Calculated properties

Crystal	Symmetry	System	Method	Remark	Result	observed
GeSb2Se2Te2	-	two-dimensional (2D) nanosheet	rev-vdW-DF2	-	calculated band-gap energy 0.5 eV	-
BiSbSe3	-	two-dimensional (2D) nanosheet	DFT-PBE	without LO-TO splitting	highest optical phonon frequency at Γ 194 cm-1	-
CoNiAl2	Pm	+1.6% biaxial strain in the (001) plane, other dimensions held	DFT-PBEsol	-	density of states N(E) averaged over approximately EF ± 0.2 eV 0.659 states/eV per atom; DOS spin polarization near EF -15.75 %; largest atomic spin magnetic moment 0.527 μ_B; ΔE vs. the undeformed cell 6.749 meV per atom; average in-plane normal stress (+ tensile, − compressive) 5.556 GPa	-
BiAlO3	R32	-	GLLB-SC	-	directionally averaged hole effective mass (harmonic mean) 1.107 mₑ	-
Al3As2Sb	P3m1	on the lattice of Ga3As2Sb	SCAN	-	calculated band-gap energy 1.0 eV	-
ordered In0.75Ga0.25N	Pm	+2% uniaxial strain along [010]	HSEsol	-	calculated lowest direct band-gap energy E_dir 0.996 eV	-
InBiGaAlSb4	Ama2	-	DFT (LDA)	doubtful: it includes the strain energy of another functional's geometry	E − E(I-4 ordering) -0.967 meV per atom	-
CuInSSe	Pmm2	-2.25% uniaxial strain along [100]	MACE-MPA-0 (machine-learned potential)	-	atomic volume 23 Å³/atom	-
Ce3Ga	Pm-3m	at 1.5 GPa	MACE-MPA-0 (machine-learned potential)	-	atomic volume 25 Å³/atom	-
BaMnSb2	I4/mmm	+1.2% biaxial strain in the (100) plane	DFT-PBEsol	-	largest atomic spin magnetic moment 3.640 μ_B; ΔE vs. the undeformed cell 1.867 meV per atom; average in-plane normal stress (+ tensile, − compressive) 0.907 GPa	BaMnSb2 (I4/mmm): ordered moment 3.95 μB (for Mn, at 4 K, by neutron diffraction, on a single crystal)
Co2AgAl2	R-3m	-	PET-OMat-S (machine-learned potential)	-	bulk modulus B0 124 GPa	-
Ni2ZnC	Fm-3m	-	DFT-PBEsol	-	crystal density 8.279 g/cm3; average nearest-neighbor distance 2.332 Å; cell length a 5.386 Å; ⟨d⟩ from the C site to its 8 NNs 2.332 Å	-
In2AlPSb2	C2/m	at 4 GPa	DFT-PBE	-	calculated band-gap energy 0.0 eV	-
Ca2AuN	Fm-3m	at 10 GPa	GW (G0W0 from PBE)	-	calculated band-gap energy 0.6 eV	-
hcp iridium	-	-3% biaxial strain in the (0001) plane	MEAM (force field)	-	wavenumber of the lowest-lying optical phonon at the Brillouin zone centre (negative if imaginary) 141.5 cm-1	-
CoCu2	I4/mmm	-	MEAM (force field)	without LO-TO splitting	highest optical phonon frequency at Γ 213 cm-1	-
anhydrite (calcium sulfate)	-	+0.5% biaxial strain in the (100) plane	optB88-vdW	-	atomic volume 13 Å³/atom	unstrained CaSO4 (Cmcm): volume 12.63 Å³/atom (diffraction)
Be2TaVC2	P-6m2	-	PET-OMat-S (machine-learned potential)	-	atomic volume 9 Å³/atom	-
disilicon carbide	Fd-3m	-	PET-OMat-S (machine-learned potential)	-	ΔEf 0.7 eV per atom	-
bismuth telluride	R-3m	-	PBE+D3	-	atomic volume 34 Å³/atom	volume 33.87 Å³/atom (diffraction)
HfTi2NiSi4	Pm	+0.75% biaxial strain in the (100) plane	SCAN	-	density of states N(E) averaged over approximately EF ± 0.2 eV 0.526 states/eV per atom	-
hafnium silicate	P21	-	DFT-PBE	-	calculated band-gap energy 4.7 eV	HfSiO4 (amorphous): band gap 6.0 eV
rhombohedral bismuth	R-3m	at 1.5 GPa	DFT-PBE	-	cell length a 4.550 Å; lattice constant c 11.77 Å; crystal density 9.863 g/cm3; average nearest-neighbor distance 3.095 Å; min. Bi–1NN distance 3.095 Å; largest Bi–ligand distance in the first coordination shell 3.095 Å	Bi (hexagonal axes, R-3m) at ambient pressure: a = 4.55 Å; Bi (rhombohedral, R-3m) at ambient pressure: density 9.8 g/cm³ (298 K)
CuCoPtNi	Pmmm	-1.5% biaxial strain in the (100) plane	PET-OMat-S (machine-learned potential)	-	ΔE vs. the undeformed cell 3.788 meV per atom; average in-plane normal stress (+ tensile, − compressive) -3.337 GPa	-
RhO2	-	sheet, -1% biaxial strain in its plane	DFT-PBEsol	-	density of states N(E) averaged over approximately EF ± 0.2 eV 0.945 states/eV per atom; ΔE vs. the undeformed cell 3.624 meV per atom; mean in-plane 2D stress (positive = tensile) -2.031 N/m	-
SrCaCo2O5	Pmmm	-1.6% biaxial strain in the (001) plane	DFT-PBEsol	-	net magnetization 0.6 μ_B/atom	-
iron	Fm-3m	-	DFT-PBEsol	doubtful	density of states N(E) averaged over approximately EF ± 0.2 eV 1.635 states/eV per atom; Fermi-surface average of vF 3.698 10⁵ m/s; polycrystalline shear modulus in the Voigt-Reuss-Hill approximation 191.4 GPa; Young's modulus (Voigt–Reuss–Hill average) 478.3 GPa; stiffness matrix element C11 470.9 GPa; stiffness matrix element C12 242.0 GPa	Fe (Im-3m): shear modulus 81 GPa (industrial pure iron); Fe (bcc, Im-3m): Young's modulus 200 GPa (298 K)
Ni2PdCuSn4	P2/m	-	SevenNet-l3i5 (machine-learned potential)	-	polycrystalline shear modulus in the Voigt-Reuss-Hill approximation 20.05 GPa; Young's modulus (Voigt–Reuss–Hill average) 56.25 GPa	-
6H-SiC	P63mc	started as P63mc	MEAM (force field)	-	atomic volume 10 Å³/atom	volume 10.36 Å³/atom (6-layer polytype, diffraction)
Sn2GeC7	Imm2	-	DFT (r2SCAN)	-	crystal density 5.582 g/cm3; average nearest-neighbor distance 1.763 Å; cell length a 2.669 Å; b 3.020 Å; lattice constant c 29.09 Å; ⟨d⟩ from the C site to its 4 NNs 1.782 Å	-
Nb2VN3	C2/m	+1% biaxial strain in the (001) plane	DFT-PBEsol	-	density of states N(E) averaged over approximately EF ± 0.4 eV 0.303 states/eV per atom; ΔE vs. the undeformed cell 3.917 meV per atom; average in-plane normal stress (+ tensile, − compressive) 6.534 GPa	-
hexagonal nickel(II) sulfide	-	-	PET-OMat-S (machine-learned potential)	-	atomic volume 13 Å³/atom	volume 13.60 Å³/atom (diffraction)